crystal  symmetry  experiment  method  remark  V/N [A^3/atom]
orthorhombic ordered W₀.₅Mo₀.₅Se₁.₅Te₀.₅  Imm2, No. 44  -  PBE+D3(BJ)  -  20.9
rhombohedral ordered Zn₀.₅Hg₀.₅S₀.₅Se₀.₅  R3m, No. 160  -  PBEsol  -  23.9
hexagonal Ni₂In  P6₃/mmc, No. 194  volume = 13.56 Å³/atom (diffraction)  PBEsol  -  13.4
tetragonal Ba₂S₃  I4₁md, No. 109  -  WC  -  27.8
tetragonal MgFeTe₂  P4̄m2, No. 115  -  revPBE  not the ground state  33.0
tetragonal PtNi₃Si₄  P4mm, No. 99  -  PBE  -  12.6
Zn4Se3Te  Cm  -  PBE  -  25.0
MoSn2  I4/mmm  -  PBEsol  -  19.1